* SnS (Cmc21), sheet, 3 layers: HISS calculated Eg^dir 2.110 eV; vs experiment: bulk SnS (alpha-SnS, orthorhombic Pnma): smallest direct gap = 1.3 eV (single crystal, 300 K, spectroscopic ellipsometry)
* KNaHg2Br6 (#148): r2SCAN+SOC calculated Eg^dir 2.470 eV